Calculated properties

With r²SCAN+U, we obtain for RaCuFeCmO5 (P4mm, no. 99) an E_form of -2.35 eV per atom. Calculations on ScZrAl2 (Pmmm) with r2SCAN yield an E_form of -0.47 eV per atom. With r2SCAN, we obtain for YZn3 (Cmcm) an E_form of -0.35 eV per atom. Measurements on YZn3 (Pnma) find a formation enthalpy of -160 kJ/mol (give or take 0.02, extrapolated from higher temperatures, at 298 K, from the vapour pressure of zinc). With r²SCAN+rVV10, we obtain for Na2Se2 (sodium diselenide) (P-62m, no. 189) an E_form of -0.97 eV per atom. In the lab, Na2Se2 (P-62m) shows a formation enthalpy of -194.2 kJ/mol for NaSe. With r2SCAN, we obtain for Ag3PS3 (R3c, no. 161) an E_form of -0.17 eV per atom. Calculations on Cu2Rh3Y (P6/mmm, no. 191) with r2SCAN yield an E_form of -0.32 eV per atom. Calculations on LaNa2ScTe4 (P2/m, no. 10) with r²SCAN+rVV10 yield an E_form of -1.50 eV per atom. Calculations on MgNTi3 (Pm-3m, no. 221) with r2SCAN yield an E_form of -0.78 eV per atom. Calculations on Fe4Co3 (R-3m) with r2SCAN yield an E_form of -0.11 eV per atom. Calculations on Ag2SeO3 (P21/c) with r2SCAN yield an E_form of -0.56 eV per atom. Measurements on Ag2SeO3 (P21/c) find a formation enthalpy of -365.2 kJ/mol (compiled table of standard thermodynamic values). With r2SCAN, we obtain for CaMg2Rh2 (P4/mbm, no. 127) an E_form of -0.36 eV per atom. Calculations on MgHf2Pd3 (P4/mmm) with r2SCAN yield an E_form of -0.66 eV per atom. Calculations on F6Fr3Tl (P2_1/c, no. 14) with r2SCAN yield an E_form of -2.60 eV per atom. Calculations on Ca2OSb2Sc2 (I4/mmm, no. 139) with r2SCAN yield an E_form of -1.74 eV per atom. Calculations on Au5Sn6 (C2/m, no. 12) with r2SCAN yield an E_form of -0.05 eV per atom. With r2SCAN, we obtain for CuGaMg3PtY3 (P-6, no. 174) an E_form of -0.60 eV per atom. With r2SCAN, we obtain for La3YCo (C2/m) an E_form of 0.00 eV per atom. Calculations on CuPt4Zn (P4/mmm, no. 123) with r2SCAN yield an E_form of -0.27 eV per atom. Calculations on Ag2CaZn9 (R-3m, no. 166) with r2SCAN yield an E_form of -0.16 eV per atom. With r²SCAN+rVV10, we obtain for C15H10F2O (P-1) an E_form of -0.19 eV per atom. Calculations on CaCu2Ge2Y (P-3m1, no. 164) with r2SCAN yield an E_form of -0.64 eV per atom. With r2SCAN, we obtain for Ca2GaPd4Sn3 (P-4m2, no. 115) an E_form of -0.70 eV per atom. Calculations on Ag2Cl9Cs3Ni (P-3m1, no. 164) with r²SCAN+U+rVV10 yield an E_form of -1.40 eV per atom. Calculations on ClCs2Se2 (C2/m, no. 12) with r²SCAN+rVV10 yield an E_form of -1.35 eV per atom.